K3SiH7 (P4/mbm); r2SCAN; atomic volume 13.8 Å³ per atom
Sc2Au2Cd3 (C2/m); PBEsol (remark: doubtful: it relaxed to a cell whose proportions differ from the given one's by over 8%); atomic volume 20.0 Å³ per atom
strontium silver tin sulfide (SrAg2SnS4) (I222), under uniaxial strain of -1.6% in the [010] direction; BLYP; atomic volume 27.5 Å³ per atom
Ga2AlPAs2 (P3m1), at 3 GPa; GFN1-xTB (tight binding); atomic volume 21.8 Å³ per atom
cobalt gallium germanide (CoGaGe) (Pnma); MACE-MPA-0 (machine-learned potential); atomic volume 14.8 Å³ per atom
Rb2TaBr6 (Fm-3m); PBEsol; atomic volume 31.6 Å³ per atom
Cu2AuGaSe4 (I-42m); r2SCAN; atomic volume 22.2 Å³ per atom
orthorhombic Cd2SnO4; optPBE-vdW; atomic volume 13.4 Å³ per atom; vs measured: volume = 12.51 Å³/atom (diffraction)
MnFe4 intermetallic (C2/m); PBEsol; atomic volume 10.9 Å³ per atom
Ba2RuFeO6 (P4/mmm), P4/mmm order with 67% unlike pairs; r2SCAN; atomic volume 12.9 Å³ per atom
Ag2AlBO4 (I-4); PBEsol; atomic volume 10.8 Å³ per atom
Ti2Nb2MoNi intermetallic (P4mm), (110) in-plane biaxial strain of -1.5%; SevenNet-l3i5 (machine-learned potential); atomic volume 15.9 Å³ per atom
Pt; PET-MAD-S 1.6 (machine-learned potential); atomic volume 15.4 Å³ per atom; vs measured: volume = 15.09 Å³/atom (diffraction)
dysprosium tin oxide (DySnO) (P4/nmm); r2SCAN (remark: not the ground state); atomic volume 20.6 Å³ per atom
Sc4AlC2Pb (P-6m2); r2SCAN-L; atomic volume 18.1 Å³ per atom
InAl3P2Sb2 (Cmm2); r2SCAN; atomic volume 25.9 Å³ per atom
Na2LaSbTe3S (Pm); HSE06; atomic volume 31.4 Å³ per atom
La6Co2Pd (P-31c); PBEsol; atomic volume 30.0 Å³ per atom
TaPd7 intermetallic (Fm-3m); r2SCAN; atomic volume 15.1 Å³ per atom
cadmium mercury telluride (Cd3HgTe4) (Fmm2); Stillinger-Weber (force field); atomic volume 33.9 Å³ per atom
WMn2In intermetallic (P4/mmm); rMS-RPBEl (remark: doubtful); atomic volume 15.8 Å³ per atom
CoTe (P4/nmm); r2SCAN+rVV10; atomic volume 20.8 Å³ per atom
tantalum nickel silicide (Ta2NiSi2) (P4/mbm); revTPSS; atomic volume 14.0 Å³ per atom
Ti3Sn intermetallic (Pm-3m), (110) in-plane biaxial strain of +1.2%; r2SCAN; atomic volume 18.2 Å³ per atom